Computed values

At the PET-OMAD-S (machine-learned potential) level, orthorhombic Au₂BiScSe₄ (space group Amm2) (remark: without LO-TO splitting) shows a top zone-centre optical mode of 269 cm^-1.
According to PET-OMat-S (machine-learned potential), Ag7Cu2Sn3 (space group P3m1) (remark: without LO-TO splitting) has a top zone-centre optical mode of 183 cm^-1.
According to PET-OMAD-S (machine-learned potential), hexagonal ordered Ta₀.₅Nb₀.₅C (space group P6̄m2) (at 5 GPa) (remark: without LO-TO splitting) has a top zone-centre optical mode of 753 cm^-1.
At the PET-MAD-S 1.6 (machine-learned potential) level, trigonal Ga₂Al₄N₃P₃ (space group P3m1) (remark: without LO-TO splitting) shows a top zone-centre optical mode of 785 cm^-1.
According to r2SCAN+D3(BJ), monoclinic C₆H₈N₂O₂ (space group P2₁/c) (at 2 GPa) (remark: without LO-TO splitting) has a top zone-centre optical mode of 3196 cm^-1.
According to GGA-PBEsol, tetragonal LiKSO₄ (space group I4̄) (remark: without LO-TO splitting) has a top zone-centre optical mode of 1080 cm^-1.
According to MACE-MPA-0 (machine-learned potential), InAl5As3Bi3 (space group P3m1) (remark: without LO-TO splitting) has a top zone-centre optical mode of 331 cm^-1.
At the GGA-PBEsol level, Rh2NiAl4 (space group R-3m) (remark: without LO-TO splitting) shows a top zone-centre optical mode of 358 cm^-1.
According to MEAM (force field), orthorhombic Mn₅Ni (space group Pmmm) (remark: without LO-TO splitting) has a top zone-centre optical mode of 248 cm^-1.
At the MACE-MPA-0 (machine-learned potential) level, Pt2RhCo4Ni (space group P4/mmm) (remark: without LO-TO splitting) shows a top zone-centre optical mode of 228 cm^-1.
According to PET-OMat-S (machine-learned potential), trigonal B₆PBi₃Sb₂ (space group P3m1) (remark: without LO-TO splitting) has a top zone-centre optical mode of 723 cm^-1.
At the r²SCAN level, orthorhombic PdO₂F (space group C222₁) (remark: without LO-TO splitting) shows a top zone-centre optical mode of 1075 cm^-1.
According to GGA-PBEsol, trigonal Ni₂Mn (space group P3̄m1) (remark: not the ground state; without LO-TO splitting) has a top zone-centre optical mode of 274 cm^-1.
At the GGA-PBEsol level, ScTaO4 (space group Cmmm) (+2% uniaxial strain along [010], other dimensions held) (remark: without LO-TO splitting) shows a top zone-centre optical mode of 801 cm^-1.
According to GGA-PBEsol, tetragonal Cs₂SrF₄ (space group I4/mmm) (remark: without LO-TO splitting) has a top zone-centre optical mode of 361 cm^-1.
According to SevenNet-0 (machine-learned potential), rhombohedral Sc₄RhNi₂Zn (space group R3̄m) (remark: without LO-TO splitting) has a top zone-centre optical mode of 194 cm^-1.
According to HISS, orthorhombic SrPtH₄ (space group Immm) (remark: without LO-TO splitting) has a top zone-centre optical mode of 2205 cm^-1.
At the MACE-MPA-0 (machine-learned potential) level, monoclinic Y₄Hf₃Ti₃O₁₈ (space group Cm) (remark: without LO-TO splitting) shows a top zone-centre optical mode of 866 cm^-1.
According to PBEsol+D3(BJ), tetragonal BaIn₂O₄ (space group I4/mmm) (remark: without LO-TO splitting) has a top zone-centre optical mode of 706 cm^-1.
At the vdW-DF3-opt1 level, CS2 (space group P42/mnm) (at 2 GPa) (remark: without LO-TO splitting) shows a top zone-centre optical mode of 1495 cm^-1. Experimentally, CS2 (Cmce) at ambient pressure has a highest zone-centre phonon of 1530 cm⁻¹ (ATR infrared).
At the SevenNet-l3i5 (machine-learned potential) level, hexagonal Ti₂MoRuN₄ (space group P6̄m2) (remark: without LO-TO splitting) shows a top zone-centre optical mode of 576 cm^-1.
At the EAM (force field) level, tetragonal PtPd₂Cu (space group P4/mmm) (remark: without LO-TO splitting) shows a top zone-centre optical mode of 224 cm^-1.
At the PET-OMAD-S (machine-learned potential) level, trigonal TiMo₂Si₂C₅ (space group P3m1) (remark: without LO-TO splitting) shows a top zone-centre optical mode of 810 cm^-1.
According to GGA-PBEsol, orthorhombic Sc₃AsSeS (space group Imm2) (remark: without LO-TO splitting) has a top zone-centre optical mode of 314 cm^-1.
At the SevenNet-0 (machine-learned potential) level, tetragonal Ba₃Tl₂O₆ (space group I4/mmm) (remark: without LO-TO splitting) shows a top zone-centre optical mode of 454 cm^-1.
According to MACE-MPA-0 (machine-learned potential), cubic WMn₂ (space group Fd3̄m) (remark: without LO-TO splitting) has a top zone-centre optical mode of 202 cm^-1.
According to MACE-MPA-0 (machine-learned potential), rhombohedral InGa₂B₂Bi₅ (space group R3m) (remark: without LO-TO splitting) has a top zone-centre optical mode of 435 cm^-1.
According to rVV10, monoclinic CAsF₅N₂OSe₂ (space group P2₁/c) (remark: without LO-TO splitting) has a top zone-centre optical mode of 1414 cm^-1.
At the GGA-PBEsol level, tetragonal Ti₂Cu₂WRu₃ (space group P4mm) (remark: without LO-TO splitting) shows a top zone-centre optical mode of 342 cm^-1.
According to r²SCAN, tetragonal FeRhAl₂ (space group P4/mmm) (remark: without LO-TO splitting) has a top zone-centre optical mode of 386 cm^-1.
According to MACE-MPA-0 (machine-learned potential), Ti7InN2 (space group Fm-3m) (remark: without LO-TO splitting) has a top zone-centre optical mode of 487 cm^-1.
According to GGA-PBEsol, AgPt4Zn3 (space group I4/mmm) (remark: without LO-TO splitting) has a top zone-centre optical mode of 221 cm^-1.